ZnCs3Br5 (space group #140), (001) plane strained biaxially by -1.5% by PBEsol => CBM effective mass 0.37 m_e
Ba3SrO2Br4 (space group Cm) by HSE06@PBE => theoretical minimum direct band gap 4.807 eV
cubic perovskite PbMoO3 (space group Pm-3m) by PBEsol => B_0 208 GPa
Ca3CrN3 (space group P63/m), at 5 GPa by PBE => V/N 15.5 Å³ per atom [experimental value: Ca3CrN3 (Cmcm) at ambient pressure: volume 15.72 Å³/atom (diffraction)]
YScInN3 (space group C2/m) by PBEsol => V/N 12.7 Å³ per atom
magnesium metagermanate (space group #155), +2.4% biaxial strain parallel to (0001), zero out-of-plane strain by PBEsol => average distance from each atom to its closest neighbor 1.960 Å, shortest bond length from Mg to its first coordination sphere 2.017 Å, longest Mg–neighbour distance in the first coordination sphere 2.234 Å
SnAl (space group #187) by PET-OMAD-S (machine-learned potential) => V/N 24.3 Å³ per atom
InGaO3 (space group R32), -0.75% biaxial strain in the (10-10) plane by PBE => frequency of the lowest Γ-point optical mode (negative values denote imaginary frequencies) 124.8 cm-1, one-third of the trace of the high-frequency dielectric tensor 4.905, polarization-averaged long-wavelength refractive index 2.215
ZrAl2BaO6 (space group #155), under 3 GPa by PBEsol => cell length a 5.324 Å, unit-cell edge length c 13.03 Å, crystal density 5.894 g cm⁻³, average distance from each atom to its closest neighbor 1.987 Å, shortest bond length from Al to its first coordination sphere 1.864 Å, longest Al–neighbour distance in the first coordination sphere 2.003 Å
NbTaNa2O6 (space group #123), (001) plane strained biaxially by -1.5% by PBEsol (remark: doubtful) => hole conductivity effective mass (directional harmonic mean) 1.609 m_e
ordered W0.25Mo0.75 (space group #123), (001) plane strained biaxially by -0.75% by PBEsol => V/N 15.3 Å³ per atom
AgSrSeCl (space group #129) by PBEsol+D3(BJ) => V/N 22.0 Å³ per atom
gallium telluride, 2D form by PBEsol => electron affinity χ 3.97 eV
VTaSe5 (space group #10) by PBEsol => average DOS within approximately ±0.4 eV of the Fermi level 0.553 states/eV per atom, spin polarisation of the electronic states near the Fermi level 19.09 %, largest single-site spin moment (m_max) 0.676 μB
ZnNaAs (space group #129) by PBE+D3(BJ) => V/N 19.5 Å³ per atom
ZnMgBa4As4 (space group #23), (001) plane strained biaxially by -1.5% by PBE => CBM effective mass 0.36 m_e